Calculated properties

## HfZrC in C2/m
DFT-PBEsol results
volume: 16.3 Å³ per atom

## Au1 O2 Pd1 in P2/m
r²SCAN+rVV10 results
volume: 13.2 Å³ per atom

## ZrRhSb in F-43m
DFT-r2SCAN results
volume: 20.8 Å³ per atom

## Cu5 S4 in I4̄2m
DFT-r2SCAN results
volume: 16.4 Å³ per atom

## P2O5 in Fdd2
DFT-r2SCAN results
volume: 12.7 Å³ per atom
experiment: volume = 12.45 Å³/atom (diffraction)

## CaIn3 in Pm-3m
DFT-r2SCAN results
volume: 25.7 Å³ per atom

## Ba1 Cl2 O6 in Fdd2
DFT-r2SCAN results
volume: 17.0 Å³ per atom

## cubic spinel CdV₂O₄
DFT-r2SCAN results
volume: 11.7 Å³ per atom
experiment: volume = 11.74 Å³/atom (diffraction)

## N6 Sr1 in Fddd
DFT-r2SCAN results
volume: 14.9 Å³ per atom

## ThCoGa4 in Cmcm
DFT-r2SCAN results
volume: 17.6 Å³ per atom

## Ca3Si4 in P63/m
DFT-r2SCAN results
volume: 22.3 Å³ per atom

## Al1 Ga1 S4 Zn1 in I4̄
DFT-r2SCAN results
volume: 20.9 Å³ per atom

## Al2 Cu4 Y1 in I4/mmm
DFT-r2SCAN results
volume: 14.7 Å³ per atom

## Ruddlesden–Popper Ba₃Sn₂O₇
DFT-r2SCAN results
volume: 15.5 Å³ per atom

## Al1 Mg14 Sn1 in P6̄m2
DFT-r2SCAN results
volume: 22.1 Å³ per atom

## Ag2 Ca1 S4 Sn1 in P4̄2m
DFT-r2SCAN results
volume: 25.8 Å³ per atom